Computed values

Cu5NiRu2 [No. 156] by DFT-PBEsol => E_f 0.2 eV/atom
PtMo2Te3Se3 [R3] by r2SCAN+rVV10 => density of states N(E) averaged over approximately EF ± 0.2 eV 0.697 states/eV per atom
GaPd2Ba [No. 59] by SevenNet-l3i5 (machine-learned potential) => volume 24 Å³/atom
Ga4TaZr [No. 191] by HSE12 => calculated bandgap 0.0 eV
C4F6 [No. 166], +2% biaxial strain in the (0001) plane by r2SCAN+D3(BJ) (remark: without LO-TO splitting) => highest Γ-point phonon frequency 2386 cm-1
Ga2Pd9Hf [No. 123] by DFT-HSE06 => density of states N(E) averaged over approximately EF ± 0.4 eV 0.435 states/eV per atom
CuS2O7 [No. 2], at 9 GPa by GAM => max. atomic spin moment ms 0.640 μB
kyanite (Al2SiO5) by rigid-ion Morse (force field) => volume 9 Å³/atom; vs observed: volume = 9.13 Å³/atom (diffraction)
Cu2NiCo3 [No. 99] by PET-OMat-S (machine-learned potential) => volume 11 Å³/atom
Mg3Zn3Se2Te4 [No. 8] by SevenNet-l3i5 (machine-learned potential) => volume 30 Å³/atom
Mn3CrMo4 [No. 123], +3% biaxial strain in the (001) plane by DFT-r2SCAN (remark: doubtful) => volume 14 Å³/atom
Cd2K2STeSe [No. 8] by DFT-HSE06 => smallest first-neighbour distance of selenium 2.714 angstrom, distance from Se to its farthest first-shell neighbor 2.751 angstrom
ZnCd2SSe2 [No. 36], -2.4% uniaxial strain along [100] by DFT-PBEsol => volume 25 Å³/atom
Al4CoRu2 [No. 166] by MACE-MPA-0 (machine-learned potential) => lowest Γ-point phonon frequency excluding acoustic modes (imaginary reported as negative) 99.02 cm-1
Mo5W4Nb [No. 123] by DFT-r2SCAN => crystal density 13.59 g/cc, mean distance to the closest neighbouring atom 2.740 angstrom, a-axis length 3.173 angstrom, unit-cell edge length c 15.88 angstrom, avg. NN distance at the Nb site (8 neighbors) 2.779 angstrom
Nb15Co [Cmmm], -0.8% uniaxial strain along [010] by DFT-HSE06 => density of states N(E) averaged over approximately EF ± 0.4 eV 0.972 states/eV per atom
AlMn [No. 123] by WC => density of states N(E) averaged over approximately EF ± 0.2 eV 0.538 states/eV per atom, mean Fermi velocity ⟨vF⟩ 4.695 10⁵ m/s, spin polarization ratio near the Fermi energy -39.07 %, max. atomic spin moment ms 2.190 μB; vs observed: AlMn (τ, P4/mmm): ordered moment = 1.94 μB (for Mn)
InCuSb [No. 107] by r2SCAN+D3(BJ) => density of states N(E) averaged over approximately EF ± 0.2 eV 0.380 states/eV per atom, mean Fermi velocity ⟨vF⟩ 9.852 10⁵ m/s
Ag2CaSi2 [No. 139], +2.4% biaxial strain in the (100) plane by DFT-r2SCAN => density of states N(E) averaged over approximately EF ± 0.2 eV 0.284 states/eV per atom, strain energy Es 11.22 meV/atom, mean in-plane stress (negative in compression) 3.714 GPa
HfAu4Ag [C2/m] by DFT (LDA) => density of states N(E) averaged over approximately EF ± 0.2 eV 0.430 states/eV per atom
CO [Pnma], at 2 GPa by HSE06+BSE => binding energy of the lowest zero-momentum exciton 3.131 eV, lowest bright exciton energy 3.756 eV, real part of the complex refractive index at 589 nm with excitonic effects 1.625; vs observed: CO (P213): refractive index = 1.3 (film, at 632.8 nm, 20 K, laser interferometry)
Cu2Ge [No. 129] by DFT-PBEsol => E_f 0.0 eV/atom
BiGa [No. 10] by LDA (VWN) => density of states N(E) averaged over approximately EF ± 0.2 eV 0.482 states/eV per atom, mean Fermi velocity ⟨vF⟩ 9.936 10⁵ m/s
SnPd2SbBi2 [No. 8] by BEEF-vdW => E_f -0.2 eV/atom
AgW2Ta [No. 225] by WC (remark: doubtful) => mean Fermi velocity ⟨vF⟩ 2.394 10⁵ m/s
USbS [No. 139] by DFT-PBEsol => crystal density 9.851 g/cc, mean distance to the closest neighbouring atom 2.720 angstrom, a-axis length 3.990 angstrom, unit-cell edge length c 16.59 angstrom, avg. NN distance at the Sb site (8 neighbors) 3.056 angstrom
SnHfPb2O6 [No. 123] by DFT-r2SCAN => E_f -2.2 eV/atom
PtNi7 [Cmmm], +1.6% biaxial strain in the (001) plane by DFT-PBEsol => density of states N(E) averaged over approximately EF ± 0.2 eV 1.632 states/eV per atom, spin polarization ratio near the Fermi energy -76.37 %, max. atomic spin moment ms 0.661 μB, strain energy Es 4.475 meV/atom, mean in-plane stress (negative in compression) 3.927 GPa
Sn3GeSi2 [No. 119] by DFT-PBEsol (remark: doubtful: it relaxed to a cell whose proportions differ from the given one's by over 8%) => volume 27 Å³/atom
SnCu6 [No. 166], on the lattice of Cu6Ge by DFT-r2SCAN => mean distance to the closest neighbouring atom 2.396 angstrom, avg. NN distance at the Sn site (8 neighbors) 2.536 angstrom
Si3As4 [No. 215] by DFT-PBEsol => ν_VRH 0.236, speed of sound (longitudinal, polycrystalline) 5.263 km s⁻¹, polycrystalline shear wave velocity 3.095 km s⁻¹, θD from the mean sound velocity 369.2 K
TlSbF6 [R-3m], started as C2/m by DFT (LDA) => single-crystal elastic constant C33 68.22 GPa, single-crystal elastic constant C44 4.39 GPa, energy per atom referenced to the R-3m structure 0.00 meV/atom, ν_VRH 0.362, speed of sound (longitudinal, polycrystalline) 2.906 km s⁻¹, polycrystalline shear wave velocity 1.353 km s⁻¹